Simulation summary

CaPbSe2 (R-3m) / PBEsol / V/N: 27.0 Å³/atom
ZnPd7 (No. 225) / GFN1-xTB (tight binding) (remark: without LO-TO splitting) / highest-frequency Γ mode without LO–TO splitting: 197 cm^-1
Al2GaInN4 (No. 111) / r2SCAN (remark: without LO-TO splitting) / highest-frequency Γ mode without LO–TO splitting: 691 cm^-1
ordered In0.5Ga0.5As (No. 156) / PBEsol / softest optical mode frequency at q = 0 (negative if unstable): 30.12 cm^-1 / lattice thermal conductivity at room temperature, averaged over x, y and z: 13.03 W/(m·K) / κ_L (⊥ c, 300 K): 14.40 W/(m·K) / κ_l,avg (300 K, no isotope scattering): 13.10 W/(m·K) [expt.: In0.5Ga0.5As (alloy, F-43m): thermal conductivity 0.05 W/(cm K), or 5 W/(m K) (polycrystal, lattice part, minimum of the alloy series)]
LiLa2NbO6 (P21/c) / PET-OMAD-S+D3(BJ) (machine-learned potential) (remark: without LO-TO splitting) / highest-frequency Γ mode without LO–TO splitting: 681 cm^-1
TaRh (Pnma) / PBEsol / V/N: 15.6 Å³/atom
AgNaO2 (No. 15) / r2SCAN / softest optical mode frequency at q = 0 (negative if unstable): 112.7 cm^-1
Pb2HfGeO8 (No. 44) / PBEsol / B_0: 172 GPa
rutile SnO2 (No. 136), under uniaxial strain of +0.8% in the [110] direction / BEEF-vdW / V/N: 12.8 Å³/atom [expt.: unstrained SnO2 (P42/mnm): volume 11.91 Å³/atom (diffraction)]
BiCuCa2 (No. 71) / r2SCAN / highest phonon frequency at q = 0 for the cell used in the calculation: 189.2 cm^-1
InAlGa4N2As4 (No. 1) / SOGGA11 / V/N: 19.0 Å³/atom
Bi2STeBr2 (No. 156) / r2SCAN+D3(BJ) / calculated E_g (direct): 1.373 eV